{"formula": "LiYTe2", "sg": "R-3m", "case": "hydrogen at an interstitial site", "xc": "DFT (r2SCAN)", "binding energy (BE) of one additional H atom [eV]": -1.61, "relaxation volume of one H interstitial [Å³]": -4.6, "ΔM_tot of the cell on adding one H atom [μB]": 0.00}
{"formula": "NaCu4Zn5Sn2", "sg": "P4/mbm", "case": "(001) surface, slab: large", "xc": "the study of adsorption in BEEF-vdW (on RPBE's structures)", "BEEF-vdW ensemble uncertainty in the H adsorption energy [eV]": 0.16}
{"formula": "La4Ni13Br", "sg": "R-3m", "xc": "r2SCAN, with faces that a learned potential relaxed and DFT didn't", "nanoparticle formation energy ΔE_f at a size of 5 nm, using slab models relaxed only with a machine-learned interatomic potential [eV per atom]": -0.219}
{"formula": "BiAsO4", "sg": "I41/amd", "xc": "DD-RSH-CAM with spin-orbit coupling", "calculated E_gap [eV]": 5.1}
{"formula": "SrCa2Al2N4", "sg": "Pnna", "xc": "DD-r2SCANH with spin-orbit coupling", "calculated E_gap [eV]": 3.9}
{"formula": "NbCoAl", "sg": "Cmcm", "xc": "DFT (r2SCAN)", "bulk elastic modulus [GPa]": 173}
{"formula": "RbKNb2O6", "sg": "P4/mmm", "xc": "DFT (r2SCAN)", "ρ [g/cm^3]": 4.04, "formation energy ΔE_cp relative to the most competing phases [meV/atom]": 63, "cohesive energy (E_coh) [eV per atom]": 5.84}
{"formula": "FeGa", "sg": "P4/mmm", "experimental value": "FeGa (R-3m): volume = 13.33 Å³/atom (diffraction)", "xc": "OFR2", "volume per atom [A^3/atom]": 13}
{"formula": "Gd12Mg3Al10Si6O48", "sg": "P1", "xc": "DFT (r2SCAN)", "ρ [g/cm^3]": 5.79, "formation energy ΔE_cp relative to the most competing phases [meV/atom]": 28, "cohesive energy (E_coh) [eV per atom]": 6.64}
{"formula": "Mn2Ir3PdAu", "sg": "Cmmm", "xc": "DFT (r2SCAN)", "ρ [g/cm^3]": 15.99, "formation energy ΔE_cp relative to the most competing phases [meV/atom]": 56, "cohesive energy (E_coh) [eV per atom]": 5.33, "density of states at the Fermi level [per eV per atom]": 0.45}
{"formula": "YSnI5", "sg": "C2/m", "case": "In on Sn's site", "xc": "the study of a defect (r2SCAN+rVV10, against HSE06's band edges)", "defect formation energy at mid-gap under the most favorable growth conditions [eV]": 0.20}
{"formula": "orthorhombic TiNiSi", "xc": "DFT (r2SCAN)", "ρ [g/cm^3]": 5.75, "formation energy ΔE_cp relative to the most competing phases [meV/atom]": -81, "cohesive energy (E_coh) [eV per atom]": 5.54, "density of states at the Fermi level [per eV per atom]": 0.12}